How well do first-principles methods describe Hg3Se2Br2 (C2/m)?

Band gap
- measured: 2.22 eV (direct)
- calculated, OFR2: 1.45 eV
- calculated, LAK, on the r²SCAN+rVV10 structure: 1.97 eV
- calculated, r2SCAN: 1.82 eV
- calculated, PBEsol: 1.25 eV
- calculated, r²SCAN0, on the r²SCAN+rVV10 structure: 3.24 eV
- calculated, PBE0: 3.19 eV
- calculated, HISS, on the r²SCAN+rVV10 structure: 2.74 eV
- calculated, GLLB-SC, on the r²SCAN+rVV10 structure: 2.59 eV
- calculated, PBE: 1.49 eV
- calculated, r²SCAN-L: 1.58 eV
- calculated, HSE06: 2.48 eV
- calculated, TASK, on the r²SCAN+rVV10 structure: 2.45 eV
- calculated, DD-RSH-CAM with spin-orbit coupling, on the r²SCAN+rVV10 structure: 2.90 eV
- calculated, PBEsol-1/2, on the r²SCAN+rVV10 structure: 2.41 eV

Density
- measured: 7.577 g/cm³ (monoclinic, calculated from X-ray cell)
- measured: 7.24 g/cm³ (powder)
- calculated, r²SCAN+rVV10: 7.55 g/cm³

Volume
- measured: 28.79 Å³/atom (diffraction)
- calculated, PBEsol: 28.84 Å³/atom
- calculated, r²SCAN0: 30.06 Å³/atom
- calculated, PBE: 32.15 Å³/atom
- calculated, r²SCANh: 30.16 Å³/atom
- calculated, SCAN: 29.85 Å³/atom
- calculated, optB86b-vdW: 29.19 Å³/atom
- calculated, LAK: 31.86 Å³/atom
- calculated, r2SCAN: 30.2 Å³/atom
- calculated, optB88-vdW: 29.89 Å³/atom
- calculated, HSEsol: 29.05 Å³/atom
- calculated, LDA: 27.16 Å³/atom
- calculated, PBE0: 31.53 Å³/atom
- calculated, HSE06: 31.66 Å³/atom
- calculated, vdW-DF-cx: 28.68 Å³/atom